First-principles data

compound  symmetry  case  theory  result  measured
Co12Mn5Y2  #166  -  PBE  lattice constant a 8.255 Å; lattice constant c 12.07 Å  -
TiWHf2O8  #35  -2.4% uniaxial strain parallel to [001]  PBEsol  lattice constant a 6.721 Å; lattice constant b 6.815 Å; lattice constant c 6.039 Å; density 8.604 g/cm³; mean distance to the nearest neighbour 1.990 Å; shortest distance from Hf to its first shell of neighbours 2.038 Å  -
MoTiN2  #194  -  LDA  lattice constant a 2.817 Å; lattice constant c 10.99 Å; density 7.553 g/cm³; mean distance to the nearest neighbour 2.124 Å; shortest distance from Ti to its first shell of neighbours 2.140 Å; longest distance from Ti to its first shell of neighbours 2.140 Å  -
BiAuH4  #65  under 3 GPa pressure  rev-vdW-DF2  lattice constant a 6.524 Å; lattice constant b 7.199 Å; lattice constant c 3.149 Å; density 9.207 g/cm³; mean distance to the nearest neighbour 1.861 Å; shortest distance from Au to its first shell of neighbours 1.720 Å  -
L12 Co3Nb  -  under 7.5 GPa pressure  PBEsol  lattice constant a 3.558 Å; density 9.939 g/cm³; mean distance to the nearest neighbour 2.516 Å; mean distance from the Co site to its 12 nearest neighbours 2.516 Å  -
NbHfO4  #166  -  PBEsol  lattice constant a 3.514 Å; lattice constant c 17.39 Å; density 8.989 g/cm³; mean distance to the nearest neighbour 2.153 Å; shortest distance from O to its first shell of neighbours 2.149 Å; longest distance from O to its first shell of neighbours 2.189 Å  -
Bi2TeI  #166  under biaxial strain of +0.75% in the (0001) plane  PBE+D3(BJ)  lattice constant a 4.428 Å; lattice constant c 52.03 Å; density 7.583 g/cm³; mean distance to the nearest neighbour 3.113 Å; shortest distance from I to its first shell of neighbours 3.283 Å; longest distance from I to its first shell of neighbours 3.283 Å  unstrained Bi2TeI (R-3m): a = 4.38 Å (XRD)
Li2BiAsF12  P-1  +1.6% biaxial strain in the (001) plane  PBE  lattice constant a 5.437 Å; lattice constant b 5.614 Å; lattice constant c 9.256 Å; density 3.734 g/cm³; mean distance to the nearest neighbour 1.915 Å; shortest distance from As to its first shell of neighbours 1.767 Å  -
Co2IrTi  #123  under biaxial strain of -1% in the (110) plane  r²SCAN  lattice constant a 3.655 Å; lattice constant c 3.627 Å; density 12.27 g/cm³; mean distance to the nearest neighbour 2.563 Å; shortest distance from Co to its first shell of neighbours 2.563 Å; longest distance from Co to its first shell of neighbours 2.606 Å  -
Bi3Te2Se  #156  -3% uniaxial strain parallel to [1-100]  PBE+D3(BJ)  lattice constant a 4.262 Å; lattice constant c 23.64 Å; density 8.424 g/cm³; mean distance to the nearest neighbour 3.029 Å; shortest distance from Se to its first shell of neighbours 2.895 Å; longest distance from Se to its first shell of neighbours 3.097 Å  -
AgRb5Se3  #189  -  PBE  lattice constant a 9.291 Å; lattice constant c 5.129 Å; density 3.343 g/cm³; mean distance to the nearest neighbour 3.103 Å  -
ordered Sn0.75Ge0.25O2  #65  -2% uniaxial strain parallel to [001]  PBE  lattice constant a 6.749 Å; lattice constant b 6.765 Å; lattice constant c 6.194 Å; density 6.539 g/cm³; mean distance to the nearest neighbour 1.988 Å; shortest distance from Sn to its first shell of neighbours 2.054 Å  -